| Crystal | Space group | Case | Method | Remark | Result | lab value |
|---|---|---|---|---|---|---|
| In₂ScGa₃N₆ | Cm, #8 | - | DFT (PBEsol) | - | mean bond length at the Ga site for 4-fold coordination 1.975 Å; mean bond length at the Sc site for 4-fold coordination 2.097 Å | - |
| Mg₂SnSiN₄ | I-4, #82 | tin-site germanium (GeSn), 1/4 substitution | DFT (PBEsol) | - | a-axis length 4.700 Å; length of lattice vector c 8.642 Å; mean dopant–neighbour distance over the 4 closest atoms 1.883 Å; relative change in volume per atom -2.209 % | - |
| lanthanum aluminum oxide (1 0 0) surface | I4/mcm, #140 | 5.4 Å thick film | DFT-LDA | - | EA 2.42 eV | - |
| Ga₃AlP₂As₂ (0 1 0) surface | Cm, #8 | 7.9 Å thick film | RPBE | - | EA 3.88 eV | - |
| pyrite-type gold diantimonide | - | - | PET-MAD-S 1.6 (machine-learned potential) | - | formation energy -0.05 eV atom⁻¹ | formation enthalpy -19.5 kJ/mol (298 K) |
| CuAl (11-20) surface | R-3m, #166 | 8.2 Å thick film | PET-MAD-S 1.6 (machine-learned potential) | - | surface energy σ 1.39 J m⁻² | - |
| cubic rubidium selenide | - | - | optB88-vdW | - | effective mass of electrons 0.30 m_0 | - |
| Cu₂GaAlSe₄ | I-4, #82 | neutral copper vacancy (VCu) (site 1 of 2), 40-site supercell | DFT (PBEsol) | - | avg. 1NN radial relaxation around the defect (+ outward, − inward) -0.119 Å; largest host-atom relaxation distance 0.122 Å | - |
| W₂MoSi₄Ge₂ | C2, #5 | silicon-site arsenic (AsSi) (next to 2 Ge, 3 Mo, 3 Si and 2 W), 1/12 substitution | DFT (PBE) | - | a-axis length 4.698 Å; b 8.191 Å; length of lattice vector c 6.730 Å; mean dopant–neighbour distance over the 10 closest atoms 2.720 Å; relative change in volume per atom 1.237 % | - |
| Ge3Si3N8 | R-3m | - | DFT (PBE) | - | calculated width of the largest electronic gap close to E_F 1.763 eV; calculated energy separation between the highest filled and lowest empty states 1.763 eV | - |
| WMoSSe3 | Cm | sheet, 2 layers | r2SCAN+D3(BJ) | - | ionization energy 5.54 eV | - |
| B1 yttrium antimonide | - | - | DFT (PBE) | doubtful: it includes the strain energy of another functional's geometry | formation energy -1.16 eV atom⁻¹ | formation enthalpy -249.3 kJ/mol (powder, high-temperature direct synthesis calorimetry) |
| Ag9In2Sn | P2/m | neutral In vacancy, 24-atom cell, from the pure elements | PET-OMAD-S (machine-learned potential) | - | formation enthalpy 1.21 eV | - |
| ordered GeS₀.₂₅Te₀.₇₅ | - | two-dimensional (2D) nanosheet | revTPSS | doubtful | ionization energy 4.08 eV | - |
| IrRh | Pmmm | - | DFT (PBE) | - | density of states within about 0.2 eV of the Fermi energy 1.165 states/eV per atom | - |
| KSnAs | - | (10-10)-oriented film, slab thickness of about 7 Å | WC | - | EA 2.75 eV | - |
| RuRh₂CoAl₄ | P4mm, #99 | - | r2SCAN meta-GGA | - | density of states within about 0.4 eV of the Fermi energy 0.301 states/eV per atom | - |
| rutile-type iridium dioxide (0 0 1) surface | - | 4.8 Å thick film | DFT (PBE) | - | density of states within about 0.2 eV of the Fermi energy 1.077 states/eV per atom | - |
| marcasite lithium superoxide (0 0 1) surface | - | 6.6 Å thick film | DFT (PBEsol) | - | density of states within about 0.2 eV of the Fermi energy 0.775 states/eV per atom | - |
| beta-silicon nitride | - | nitrogen-site sulfur (SN) (site 1 of 2), 1/16 substitution | DFT-LDA | - | calculated width of the largest electronic gap close to E_F 3.126 eV; calculated energy separation between the highest filled and lowest empty states 0.000 eV | undoped Si3N4 (amorphous): band gap 5.0 eV (approximate value) |
| In₄AlP₃Sb₂ (11-20) surface | R3m, #160 | 8.6 Å thick film | DFT (PBEsol) | - | EA 3.99 eV | - |
| SrSnS₃ (0 1 0) surface | Pnma, #62 | 7.7 Å thick film | HSE06@PBE | - | calculated smallest valence-to-conduction band gap at the same k-point 1.925 eV | - |
| W₃GeSi₅ | Cm, #8 | neutral silicon vacancy (VSi) (site 2 of 5), 27-site supercell | DFT (PBE) | - | avg. 1NN radial relaxation around the defect (+ outward, − inward) -0.031 Å; largest host-atom relaxation distance 0.139 Å | - |
| WMoS₂Te₂ | Cm, #8 | - | PBE+D3(BJ) | - | formation energy -0.52 eV atom⁻¹ | - |
| NiIn₂ (1 0 1) surface | I4/mcm, #140 | 4.2 Å thick film | r2SCAN meta-GGA | doubtful | density of states within about 0.2 eV of the Fermi energy 0.784 states/eV per atom | - |
| Hf₂ZrS₆ | C2/m, #12 | - | GLLB-SC | doubtful | effective mass of electrons 0.66 m_0 | - |
| InGaO₃ | R32, #155 | neutral hydrogen interstitial (Hᵢ), 40-atom simulation cell, with respect to the elemental phases | optB86b-vdW | doubtful: it includes the strain energy of another functional's geometry | formation enthalpy 1.40 eV | - |
| Cd₂Zn₂SeTe₃ | Pmm2, #25 | neutral tellurium-on-selenium antisite defect (TeSe), 32-site supercell | DFT (PBE) | - | avg. 1NN radial relaxation around the defect (+ outward, − inward) 0.134 Å; largest host-atom relaxation distance 0.139 Å | - |
| iron (1 1 1) surface | Fm-3m, #225 | 9.8 Å thick film | DFT-LDA | doubtful | work function 5.49 eV | Fe (Im-3m): work function 4.3 eV (single crystal, (111) face) |
| Sc₅GaN₆ | C2/m, #12 | - | PW91 | doubtful: it includes the strain energy of another functional's geometry | formation energy -1.62 eV atom⁻¹ | - |
| Li₂ZrMoO₆ | R3, #146 | - | DFT (PBE) | - | average high-frequency dielectric constant 5.517; static refractive index n(0) averaged over directions 2.349; optical birefringence (extraordinary minus ordinary) -0.015 | - |
| AgSn₂ | Fm-3m, #225 | tin-site aluminum (AlSn), 1/16 substitution | r2SCAN meta-GGA | - | a-axis length 6.703 Å; mean dopant–neighbour distance over the 4 closest atoms 2.773 Å; relative change in volume per atom -1.612 % | - |